Simulation summary

C6H4BClF3AsO2 (space group C2/c) | r²SCAN+D3(BJ) | volume per atom: 13.5 Å3/atom
NbCr2B4 (space group Immm, No. 71) | DFT-PBEsol | enthalpy of formation: -0.62 eV atom⁻¹
Hf2S (space group P63/mmc), -1.6% uniaxial strain along [1-100] | DFT-PBEsol (remark: doubtful) | density of states within about 0.2 eV of the Fermi energy: 0.474 states/eV per atom
Cd3Dy (space group Fm-3m, No. 225) | MACE-MPA-0 (machine-learned potential) (remark: not the ground state; without LO-TO splitting) | highest phonon wavenumber at q = 0 (without LO–TO splitting): 127 cm-1
Ti5Ta (space group P-62m, No. 189), +1.2% uniaxial strain along [0001] | EAM (force field) | volume per atom: 17.9 Å3/atom
SrPdIn3Ga (space group Cm, No. 8), -1% uniaxial strain along [010] | DFT-HSE06 | density of states within about 0.4 eV of the Fermi energy: 0.332 states/eV per atom | E_strain: 0.660 meV atom⁻¹ | applied uniaxial stress (σ > 0 for tension): -0.790 GPa
paramelaconite (Cu4O3), -0.75% uniaxial strain along [100] | DFT-r2SCAN | total magnetic moment per atom: 0.28 μB/atom
CsZnF3 (space group Pm-3m) | DFT-r2SCAN | volume per atom: 15.0 Å3/atom
TiAgAl3 (space group P3m1), at 20 GPa | DFT-r2SCAN | density of states within about 0.2 eV of the Fermi energy: 0.517 states/eV per atom
C9H3Cl2NO2S (space group C2/c, No. 15) | HSE06+D3(BJ) | calculated smallest direct gap: 3.707 eV
In2O3 (space group C2/m), at 4 GPa | DFT-r2SCAN | lattice parameter a: 13.57 Å | lattice parameter b: 3.288 Å | unit-cell parameter c: 8.261 Å | D_calc: 7.649 g/cm^3 | average distance from each atom to its closest neighbor: 2.127 Å | minimum first-shell distance around In: 2.069 Å; vs experimental value: In2O3 (bcc, Ia-3) at ambient pressure: density 7.18 g/cm³
tetragonal YSi2, +2.4% biaxial strain in the (001) plane | DFT-HSE06 | calculated E_g: 0.00 eV; vs experimental value: unstrained YSi2 (phase not stated): band gap 0 eV (metallic, no gap)
MoPt2 (space group Immm, No. 71), at 12 GPa | DFT (LDA) | density of states within about 0.2 eV of the Fermi energy: 0.576 states/eV per atom | average Fermi velocity: 5.646 10⁵ m/s
C3H3BrO2 (space group Cmc21, No. 36), at 4 GPa | OFR2 | strong-absorption onset (α = 10 μm⁻¹): 2.852 eV | power reflection coefficient at 589 nm: 14.62 % | refractive index at a wavelength of 589 nm: 2.239 | optical constant k at λ = 589 nm: 0.000 | refractive index at a wavelength of 193 nm: 1.579 | optical constant k at λ = 193 nm: 0.536
Ba2GaNbO6 (space group Fm-3m, No. 225) | DFT-PBEsol (remark: without LO-TO splitting) | highest phonon wavenumber at q = 0 (without LO–TO splitting): 767 cm-1
RuNiCo4 (space group C2/m), on the lattice of RuIrCo4 | HSE03 | density of states within about 0.2 eV of the Fermi energy: 0.379 states/eV per atom | spin polarization around the Fermi energy: -42.80 % | largest local magnetic moment (spin contribution): 2.285 μB
CsBi4Te6 (space group C2/m, No. 12), +1% biaxial strain in the (100) plane | PET-OMAD-S (machine-learned potential) | E_strain: 1.179 meV atom⁻¹ | average in-plane stress (σ_xx + σ_yy)/2 (tensile > 0): 0.517 GPa
NiGaSe2 (space group P-4m2, No. 115), at 1.5 GPa | mBEEF | volume per atom: 20.6 Å3/atom
Sb4Se3Te3 (space group R-3m, No. 166) | r²SCAN+D3(BJ) | enthalpy of formation: -0.20 eV atom⁻¹
N (space group R-3c, No. 167), +2.4% shear strain between [1-100] and [11-20] | DD-RSH-CAM | calculated smallest direct gap: 15.00 eV; vs experimental value: N2 (Pa-3): optical gap 8.5 eV (film, 6 K, VUV absorption)
C9H3BCl4F2N2 (space group P-1, No. 2) | r²SCAN+D3(BJ) | lattice parameter a: 7.588 Å | lattice parameter b: 8.143 Å | unit-cell parameter c: 11.15 Å | D_calc: 1.915 g/cm^3 | average distance from each atom to its closest neighbor: 1.351 Å | minimum first-shell distance around N: 1.339 Å; vs experimental value: a = 7.629, b = 8.181, c = 11.203 Å (single crystal, 90 K, single-crystal X-ray diffraction, on the paper's own axes)
Cd2Ge3O8 (space group C2/m, No. 12), -1.2% uniaxial strain along [100] | DFT-PBEsol | E_strain: 0.903 meV atom⁻¹ | applied uniaxial stress (σ > 0 for tension): -1.998 GPa
rock-salt PbPo | DFT-PBEsol | D_calc: 9.730 g/cm^3 | average distance from each atom to its closest neighbor: 3.287 Å | lattice parameter a: 6.574 Å | average of the 6 shortest interatomic distances from the Pb site: 3.287 Å; vs experimental value: density 9.6 g/cm³ (halite), a = 6.59 Å (diffraction)
CeAu2In (space group Fm-3m, No. 225) | DFT-PBEsol | lattice parameter a: 7.002 Å | D_calc: 12.56 g/cm^3 | average distance from each atom to its closest neighbor: 3.032 Å; vs experimental value: a = 7.09 Å (Heusler type, 298 K, cubic cell doubled relative to CsCl cell)
In3AlP2Sb2 (space group Cm, No. 8) | DFT-HSE06 | calculated E_g: 0.69 eV
TeAsCl (space group P3m1) | DFT (LDA) | calculated E_g: 0.97 eV
BaCaMg4As4 (space group Cmmm, No. 65) | DFT-HSE06 | calculated smallest direct gap: 1.285 eV
CsLiHgF6 (space group P312, No. 149) | DFT-r2SCAN | volume per atom: 18.6 Å3/atom
TaRuFe2 (space group P4/mmm, No. 123) | DFT (LDA) | density of states within about 0.2 eV of the Fermi energy: 1.291 states/eV per atom | average Fermi velocity: 3.419 10⁵ m/s | spin polarization around the Fermi energy: -28.08 % | largest local magnetic moment (spin contribution): 0.853 μB
MnAl6Pb2 (space group P-62m, No. 189) | DFT-PBEsol | total magnetic moment per atom: 0.06 μB/atom
Ti2GaN (space group P63/mmc), +1.5% uniaxial strain along [0001] | DFT-r2SCAN | lattice parameter a: 2.986 Å | unit-cell parameter c: 13.45 Å | D_calc: 5.739 g/cm^3 | average distance from each atom to its closest neighbor: 2.259 Å | minimum first-shell distance around N: 2.081 Å | longest N bond length in the first coordination shell: 2.081 Å; vs experimental value: unstrained Ti2GaN (P63/mmc): a = 3, c = 13.3 Å; unstrained Ti2GaN (hexagonal, P63/mmc): density 5.75 g/cm³ (from lattice parameters)
Ge2S3Se (space group Cm, No. 8) | vdW-DF-C09 | electron effective mass: 0.46 m₀